C6Cl4O2 (P21/c), -0.75% biaxial strain in the (001) plane by HSE06+D3 => volume per atom 17.6 Å^3/atom; vs experiment: unstrained C6Cl4O2 (P21/c): volume = 17.01 Å³/atom (100 K, diffraction)